First-principles data

Re$_2$N in P6$_3$/mmc, #194 by HSEsol → calculated band gap 0.00 eV
AgPdP in F$\bar{4}$3m, #216 by SCAN → calculated band gap 0.00 eV
SiSn in Pmma, at 2 GPa by HSE06 → calculated band gap 0.29 eV
Rb$_2$KTcO$_4$ in I$\bar{4}$, #82, at 10 GPa by HSE06 → calculated band gap 2.48 eV
InSc$_2$N$_3$ in I$\bar{4}$m2, #119 by HSE06 → calculated band gap 3.02 eV
BiPO$_4$ in Cmcm, #63 by PBEsol → calculated band gap 3.76 eV; vs experimental value: BiPO4 (P21/c): band gap = 3.87 eV (powder, diffuse reflectance)
NaScO$_2$ in R3m, #160 by B3PW91 → calculated band gap 6.18 eV
CuSiO$_3$ in Pmma, #51 by rVV10 (remark: not the ground state) → calculated band gap 0.46 eV; vs experimental value: CuSiO3 (dehydrated dioptase, R-3): band gap = 3.52 eV (powder, 300 K, UV-VIS reflectance)
Ca$_2$PtN$_2$ in I4/mmm, #139 by r2SCAN+rVV10 → calculated band gap 0.00 eV
KHBr$_2$ in R$\bar{3}$m, #166, -2.4% uniaxial strain along [1-100] by r²SCAN → calculated band gap 5.23 eV
TiMo$_2$Co in Imm2, #44 by PBEsol → calculated band gap 0.00 eV
Hf$_4$V$_2$CN in P$\bar{3}$m1, #164 by HSE06 → calculated band gap 0.00 eV